| Compound | Symmetry | Method | Cell volume per atom [Å3/atom] | lab value |
|---|---|---|---|---|
| chalcopyrite MgSiP2 | I-42d | PBEsol | 20.7 | volume = 20.65 Å³/atom (diffraction) |